Simulation summary

Calculations on RhCaF₆ (space group R-3) with r2SCAN meta-GGA yield a volume of 14.6 Å³/atom.

With r2SCAN meta-GGA, we obtain for Rh₉MoTi₂ (space group P4/mmm) a volume of 14.0 Å³/atom.

Calculations on C₂₂H₃₀FeO₄ (space group P-1) with r²SCAN+rVV10 yield a volume of 8.4 Å³/atom.

With r²SCAN+U+rVV10, we obtain for Mn₃CdBr₈ (space group R-3m) a volume of 27.5 Å³/atom.

Calculations on C6H9NO7S (space group P-1) with r²SCAN+rVV10 yield a volume of 10.1 Å³/atom. In experiments on it, the volume is 10.75 Å³/atom (93 K, diffraction).

Calculations on C15H10MnO7 (space group C2/c) with r²SCAN+rVV10 yield a volume of 9.8 Å³/atom.

With r2SCAN meta-GGA, we obtain for AgLaSrSi₃ (space group Fmmm) a volume of 23.1 Å³/atom.

Calculations on Sn₃AsS₆ (space group P2₁/m) with r²SCAN+rVV10 yield a volume of 24.4 Å³/atom.

With r²SCAN+U, we obtain for PuSrO₄ (space group C2/m) a volume of 13.7 Å³/atom.

Calculations on In₂Rh₄CrSc (space group P4/mmm) with r2SCAN meta-GGA yield a volume of 15.8 Å³/atom.

Calculations on Mg8In3Bi2 (space group Cmmm) with r2SCAN meta-GGA yield a volume of 26.4 Å³/atom.

With r2SCAN meta-GGA, we obtain for Pd₂Y₂La (space group P4/mbm) a volume of 25.0 Å³/atom.

With r2SCAN meta-GGA, we obtain for Mg₃Sc₂Y₃ (space group Immm) a volume of 27.1 Å³/atom.

Calculations on AuSb₅ (space group C2/m) with r²SCAN+rVV10 yield a volume of 26.7 Å³/atom.

Calculations on Cd₄SrLi₈ (space group I4/mmm) with r2SCAN meta-GGA yield a volume of 21.8 Å³/atom.

With r2SCAN meta-GGA, we obtain for Ir₃Fe₁₃ (space group P4/mmm) a volume of 12.5 Å³/atom.

Calculations on Nb₂AmFrO₇ (space group Pmc2₁) with r2SCAN meta-GGA yield a volume of 15.5 Å³/atom.

With r2SCAN meta-GGA, we obtain for Zn₁₂Ag₆Mg (space group R-3m) a volume of 15.6 Å³/atom.

With r2SCAN meta-GGA, we obtain for AuPtY₂ (space group Amm2) a volume of 22.9 Å³/atom.

With r²SCAN+rVV10, we obtain for Ag₂ICl₄ (space group C2/m) a volume of 27.5 Å³/atom.

With r2SCAN meta-GGA, we obtain for WSc₂Si₂ (space group P4/mbm) a volume of 17.1 Å³/atom.

Calculations on Cs2HgCdBr6 (space group P21/c) with r²SCAN+rVV10 yield a volume of 33.8 Å³/atom.

Calculations on ZrTlCsCl₆ (space group P-31c) with r²SCAN+rVV10 yield a volume of 35.3 Å³/atom.

With r2SCAN meta-GGA, we obtain for PbKRbF₆ (space group P-31c) a volume of 21.1 Å³/atom.

Calculations on Al₂AgPtTi₂ (space group P-6m2) with r2SCAN meta-GGA yield a volume of 15.9 Å³/atom.

Calculations on Sc2ZrZn (space group Imm2) with r2SCAN meta-GGA yield a volume of 21.3 Å³/atom.

With r2SCAN meta-GGA, we obtain for Fe₂CaB₆ (space group Immm) a volume of 8.9 Å³/atom.

Calculations on Ti4Ta2Zn3C3 (space group C2/c) with r2SCAN meta-GGA yield a volume of 13.9 Å³/atom.

With r2SCAN meta-GGA, we obtain for AuMn₂Ge₂ (space group Pmma) a volume of 16.3 Å³/atom.

Calculations on Al₁₀Fe₂Ce (space group Cmcm) with r2SCAN meta-GGA yield a volume of 15.6 Å³/atom.

With r2SCAN meta-GGA, we obtain for PtNi₂Hf (space group Cmcm) a volume of 13.8 Å³/atom.

With r2SCAN meta-GGA, we obtain for Ag₅Ni₂Y₄ (space group P2/m) a volume of 21.1 Å³/atom.